crystal; space group; case; theory; remark; EA [eV]; lab value
Zn2SSe; P3m1; (11-20) surface, 7.9 Å film; DFT (PBE); -; 3.69; -
BAlN2(11-20); P3m1; 8.6 Å film; hybrid DFT (HSE06); -; 2.10; -
Sn2GeSeTe2(11-20); P3m1; 4.3 Å film; DFT (PBE); -; 3.83; -
ScInO3(11-20); R3c; 5.4 Å film; DFT (LDA); -; 4.09; -
HfO2; Pca21; (100) surface, 5.2 Å film; DFT (PBEsol); -; 3.28; HfO2 (phase not stated): electron affinity = 2.5 eV
Bi2S3; -; nanosheet; DFT (PBE); -; 4.48; -
chalcopyrite MgSiN2(110); -; 6.5 Å film; DFT (LDA); -; 3.04; -
HfTiO4(100); I-4m2; 5.8 Å film; DFT (PBEsol); -; 4.12; -
AuH4CoO4; P-1; nanosheet, 2 layers; DFT (PBEsol); -; 3.09; -
wurtzite InSb(10-10); -; 15.9 Å film; PBEsol+D3; -; 4.14; InSb (F-43m): electron affinity = 4.57 eV
GeSi2N4(010); P21/m; 5.9 Å film; revPBE; -; 4.32; -
GeSi3(11-20); P3m1; 5.8 Å film, hydrogen-capped; hybrid DFT (HSE06); -; 2.70; -
zinc-blende InP; F-43m; (110) surface, 8.3 Å film; HSE06@PBE; -; 3.64; electron affinity = 4.4 eV ((110) face, derived from the photoelectric threshold)
MoSeTe; P63mc; nanosheet, 3 layers; HSE06@PBE; doubtful; 4.97; -
HfSnO4; Cmmm; (010) surface, 6.9 Å film; DFT (PBEsol); -; 5.06; -
Al2PAs(11-20); R3m; 5.9 Å film; revTPSS; -; 5.17; -
K4NaCl5(010); Immm; 6.2 Å film; HSE06@PBE; -; 1.09; -
CuPt-ordered InGaAs2; R3m; (11-20) surface, 8.3 Å film; DFT (PBE); -; 3.89; -
Al2SeS; R3m; nanosheet, 1 layer; PBE+D3(BJ); -; 3.94; -
PbO; P4/nmm; nanosheet, 3 layers; HSE06@PBE; -; 2.44; -
chalcopyrite CuGaSe2(110); -; 7.9 Å film; PBE+D3(BJ); -; 3.94; CuGaSe2 (I-42d): electron affinity = 4 eV
CsCl-type CsAu(110); -; 15.5 Å film; HSE06@PBE; -; 2.36; CsAu (Pm-3m): electron affinity = 1.4 eV
YAlN2; P3m1; (11-20) surface, 6.9 Å film; DFT (PBEsol); -; 1.96; -
Si3H; P-3m1; nanosheet, 2 layers; WC; -; 3.80; -